Calculated properties

Compound	Space group	Case	Functional	Remark	Result	experiment
SnSi3	Pmn21, no. 31	at the lattice parameters of GeSi3	r²SCAN+SOC	doubtful: the gap is so narrow that the bands may be crossed or inverted	theoretical band gap 0.1 eV	-
MgRh2In	Fm-3m, no. 225	-	DFT-r2SCAN	-	volume 16 Å³ per atom	-
Ba2CuNiO4	C2/m, no. 12	-2% isotropic strain within the (001) plane	evGW0@r²SCAN	-	theoretical band gap 2.2 eV	-
GaBP2	R3m	-	mBJ	-	hole mass (harmonic mean over directions) 0.313 m_e	-
wurtzite cadmium(II) sulfide	-	+1.5% isotropic strain within the (11-20) plane	DFT-HSE06	-	theoretical band gap 2.0 eV	unstrained CdS (P63mc): band gap 2.5 eV
GeAs2Te4	R-3m	+2.4% biaxial strain in the (0001) plane, other dimensions held	GW (G0W0@r²SCAN)	doubtful	theoretical band gap 0.4 eV	-
Hf2IrAl3	R-3m	-	DFT-r2SCAN	-	density 10.51 g/cm³; mean distance to the nearest neighbour 2.727 Å; lattice constant a 5.225 Å; lattice constant c 12.64 Å; mean distance from the Ir site to its 6 nearest neighbours 2.590 Å	-
cubic indium(III) nitride	-	+2% strain along [110], no Poisson relaxation	PET-MAD-S 1.6 (machine-learned potential)	-	energy relative to the unstrained cell 4.220 meV/atom; uniaxial stress, positive in tension 4.362 GPa	-
CaMgSn2O6	Imm2, no. 44	-	DFT-PBEsol	-	bulk modulus 164 GPa	-
Ca3MgTe4	P-43m, no. 215	-	DFT-r2SCAN	-	highest zone-centre vibration of the computed cell 230.4 cm⁻¹; energy of mixing from MgTe and CaTe in the F-43m structure 19.79 meV/atom	-
Ni5InP	P4/mmm, no. 123	-	vdW-DF2	-	density of states within about 0.2 eV of the Fermi level 0.292 states/eV per atom	-
L12 tantalum trialuminide	-	-	DFT-r2SCAN	-	bulk modulus 138 GPa	-
YScSn	P4/nmm	-	DFT-HSE06	-	bulk modulus 69 GPa	-
MgLaNi2Sb2	P-3m1, no. 164	-	DFT-PBEsol	-	theoretical band gap 0.0 eV	-
ScAlN2	R3m, no. 160	+3% isotropic strain within the (0001) plane	DFT-PBEsol	without LO-TO splitting	highest zone-center phonon 665 cm⁻¹	-
Sc3TlIn2Te6	C2/m, no. 12	-	DFT-HSE06	-	theoretical band gap 0.2 eV	-